PW91 predicts that a V_O^0 center (site 1 of 2) in gallium aluminum oxide Ga3AlO6 in R3, rhombohedral (40-atom cell, from the pure elements) (remark: doubtful: it includes the strain energy of another functional's geometry) has an E_f of 5.07 eV. GGA-PBE predicts that a V_S^0 center (next to 3 Hg and 1 Mg) in magnesium mercury sulfide MgHgS2 in R3m, rhombohedral (28-atom cell, from the pure elements) has an E_f of 1.45 eV. GGA-PBE predicts that Ga1 Se1 Te1 Tl1 in Fmmm, orthorhombic has a cell volume per atom of 30.5 Å³/atom. GGA-PBEsol predicts that a (110)-oriented surface of rock-salt scandium(III) nitride (9.5 Å film) has a VBM depth below vacuum of 3.37 eV. HSE06@PBE gives a (11-20)-oriented surface of Ba1 C2 Mg1 O6 in R-3m, rhombohedral (7.5 Å film) a calculated smallest direct gap of 5.738 eV. r²SCAN gives a (101)-oriented surface of Th-Cu compound Th2Cu in I4/mcm, tetragonal (11.1 Å film) an average nearest-neighbor distance of 2.910 angstrom, a slab thickness between the outermost nuclei of 9.496 angstrom and a closest atom–atom distance of 2.764 angstrom. PBE+D3(BJ) predicts that a V_Se^0 center (site 7 of 7) in Hf3 Se7 Ta1 Te1 in P3m1, trigonal (36-atom cell) has an electronic density of states near the Fermi level (within about 0.4 eV) of 0.404 states/eV per atom. LDA+SOC predicts that an ultrathin sheet of Hf1 Se1 Te1 in P3m1, trigonal (1 layer) has an electronic density of states near the Fermi level (within about 0.2 eV) of 0.246 states/eV per atom. GGA-PBEsol predicts that a Si_N center (next to 3 Al and 1 Ga) in Al3 As2 Ga1 N2 in R3m, rhombohedral (1 in 8) has an a-axis length of 3.558 angstrom, a length of lattice vector c of 36.51 angstrom, a mean distance between the dopant and its 4 nearest neighbours of 2.328 angstrom and a relative variation of the volume per atom of 5.236 %. SevenNet-l3i5 (machine-learned potential) gives Mo3WSi8 in Immm a polycrystalline shear modulus in the Voigt-Reuss-Hill approximation of 95.42 GPa and a Young's modulus E in the Hill approximation of 247.9 GPa. r²SCAN gives the hafnium titanium chromium nitride HfTi5Cr2N8 in I4/mmm, tetragonal (remark: not the ground state) a cell volume per atom of 9.7 Å³/atom. GGA-PBE predicts that the (010) surface of HfZrO4 in Pc (5.2 Å film) (remark: doubtful: the cells may differ in a second way, such as a distortion that only some of them made, so their differences needn't come from the stated change) has a VBM depth below vacuum of 7.46 eV. GGA-PBEsol predicts that the (100) surface of BaCa2As2 in Cmc21 (6.9 Å film) has an EA of 3.18 eV. rev-vdW-DF2 predicts that a Se_i^0 center in tungsten molybdenum selenide WMoSe4 in P-6m2, hexagonal (24-atom cell) has a calculated energy gap between occupied and unoccupied states of 0.000 eV and a calculated largest energy gap near the Fermi level of 0.209 eV. Experimentally, Mo0.5W0.5Se2 (monolayer, P63/mmc) has an optical gap of 1.63 eV (monolayer, 12 K, photoluminescence). HSE predicts that a C_N center (site 3 of 3) in indium gallium aluminum nitride InGa3Al2N6 in P-4m2, tetragonal (16.7% C) (remark: doubtful) has a calculated largest energy gap near the Fermi level of 0.827 eV, a net spin magnetization integrated over the cell of 0.200 Bohr magnetons and a largest atomic spin magnetic moment of 0.064 Bohr magnetons. GGA-PBE predicts that rutile vanadium(IV) oxide in P4_2/mnm, tetragonal (remark: doubtful: it includes the strain energy of another functional's geometry) has a formation enthalpy of -2.28 eV per atom. Measurements on it find a formation enthalpy of -713 kJ/mol (tetragonal). GGA-PBE gives a V_Mo^0 center in MoP (molybdenum monophosphide) in P3m1, trigonal (36-atom cell) an electronic density of states near the Fermi level (within about 0.4 eV) of 0.417 states/eV per atom. r²SCAN gives a (001) film of Sc2InN3 (about 10 Å thick ({110} on the underlying cubic axes), with Y for the outermost Sc) a VBM depth below vacuum of 2.86 eV. GGA-PBE gives the magnesium zinc sulfide Mg3ZnS4 in P-43m, cubic a cell volume per atom of 22.3 Å³/atom. r²SCAN gives a S_N center (site 1 of 4) in Ge1 Mg2 N4 Si1 in Pc, monoclinic (12.5% S) an a-axis length of 5.198 angstrom, a unit-cell edge length b of 6.626 angstrom, a length of lattice vector c of 5.650 angstrom, a mean distance between the dopant and its 2 nearest neighbours of 2.307 angstrom and a relative variation of the volume per atom of 9.123 %. SevenNet-l3i5 (machine-learned potential) predicts that the Mn-Fe-Co-Ni compound Mn4Fe8CoNi3 in I4mm, tetragonal has a largest normal-mode wavenumber at the simulation cell's Brillouin-zone center of 285.3 1/cm and an E_mix (ref. MnFe2Co and MnFe2Ni, both P4mm) of 3.066 meV per atom. GGA-PBEsol gives the (100) surface of NiSi in Pmmn (8.8 Å film) a γ_surf of 1.81 J m-2. GGA-PBE gives a neutral Ga interstitial in AuGaTe2 in P3m1 (36-atom cell, from the pure elements) (remark: doubtful: it includes the strain energy of another functional's geometry) an E_f of 0.52 eV. SevenNet-0+D3(BJ) (machine-learned potential) gives a C_N center (next to 3 Al and 3 Sc) in scandium aluminum nitride Sc2AlN3 in P-3m1, trigonal (1 in 12) a substitution energy of 3.28 eV.